compound & method & lattice constant a [Å] & lattice constant b [Å] & lattice constant c [Å] & expt. \\
\hline
α-iron(II) orthosilicate & BEEF-vdW & 10.623 & 6.059 & 4.911 & a = 10.46, b = 6.082, c = 4.815 Å (153 K, diffraction, on the paper's own axes) \\